mBEEF run on AlInPSb(11-20) surface (space group No. 156), 10.6 Å thick film finished: calculated direct band gap = 1.341 eV
PBEsol+U run on Na4O5U(001) surface (space group No. 87), 9.2 Å thick film finished: calculated direct band gap = 2.856 eV
LDA run on In4GaAs5 (space group I-4), (100) surface, 19.0 Å film finished: calculated direct band gap = 0.594 eV [experiment: In0.8Ga0.2As (alloy, zinc blende, F-43m): band gap 0.52 eV (film, 300 K, photoluminescence)]
PBEsol run on NbO4Rh(001) surface (space group No. 13), 12.8 Å thick film finished: calculated direct band gap = 0.544 eV
HSE06 run on corundum-type In2O3 (space group R-3c), (11-20) surface, 5.5 Å film finished: calculated direct band gap = 2.238 eV [experiment: bulk In2O3 (cubic, Ia-3): band gap 2.8 eV (direct)]
HSE06 run on MgZn4Se5 (space group I-4), (100) surface, 4.5 Å film finished: calculated direct band gap = 3.192 eV
r2SCAN+D3(BJ) run on HSe2V (space group No. 160) finished: calculated direct band gap = 1.798 eV
N12-SX run on K4AgCl5 (space group I4), (100) surface, 14.3 Å film finished: calculated direct band gap = 4.539 eV
HSE06 run on monoclinic GeO2(001) surface, 9.6 Å thick film finished: calculated direct band gap = 4.014 eV [experiment: bulk GeO2 (rutile, P42/mnm): band gap 4.68 eV (10 K, optical absorption)]
r2SCAN run on As2B4PSb(11-20) surface (space group No. 160), 6.8 Å thick film finished: calculated direct band gap = 0.934 eV
HSE06 run on S2SeTe2Zn5(11-20) surface (space group No. 160), 6.0 Å thick film finished: calculated direct band gap = 2.987 eV
rSCAN run on PbSnTe2 (space group No. 38), two-dimensional crystal, 2L finished: calculated direct band gap = 0.800 eV
HISS run on CsS2Sc(11-20) surface (space group No. 160), 17.2 Å thick film finished: calculated direct band gap = 3.349 eV
HISS+SOC run on I6Li2Pd (space group No. 162), two-dimensional crystal, 2L finished: calculated direct band gap = 1.274 eV
HSE12s run on CdTe2Zn(010) surface (space group No. 26), 7.7 Å thick film finished: calculated direct band gap = 2.460 eV
HSE06 run on SrCu2SiS4 (space group I-42m), (100) surface, 15.3 Å film finished: calculated direct band gap = 2.526 eV [experiment: bulk SrCu2SiS4 (P31): smallest direct gap 3.4 eV (powder, diffuse reflectance)]